DFT results

[DFT-PBEsol] ordered InAs0.5Sb0.5 [C222, no. 21], -1% axial strain in the [100] direction: volume per atom = 24 Å³ per atom
[DFT-PBE] IrCu3 [I4/mmm, no. 139], in the unit cell of NiCu3: near-Fermi-level density of states (DOS, window half-width ≈ 0.2 eV) = 0.708 states/eV per atom, average electron speed at the Fermi level = 2.551 10⁵ m/s
[PET-OMat-S (machine-learned potential)] NaCrSe2 [C2/m, no. 12], at 2 GPa (remark: not the ground state): volume per atom = 20 Å³ per atom [expt.: NaCrSe2 (R-3m) at ambient pressure: volume 20.34 Å³/atom (4 K, diffraction)]
[DFT (LDA)] In3SbAs2 [P3m1, no. 156]: computed E_g = 0.0 eV
[PBE+D3(BJ)] BiNbTe4 [P21/m], at 2 GPa: near-Fermi-level density of states (DOS, window half-width ≈ 0.4 eV) = 0.575 states/eV per atom
[GW (G0W0 from PBE)] ordered Zr0.5Ti0.5O2 [I-4m2, no. 119], (001) plane strained biaxially by +1.5%: computed smallest valence-to-conduction band gap at the same k-point = 3.929 eV [expt.: unstrained Zr0.5Ti0.5O2 (alloy, Pbcn): band gap 3.65 eV (diffuse reflectance at room temperature)]
[DFT-PBEsol] ZrMnSn2 [Pmm2], no spin: computed E_g = 0.0 eV
[PET-OMat-S (machine-learned potential)] Hg2AsF [P-6m2, no. 187]: volume per atom = 25 Å³ per atom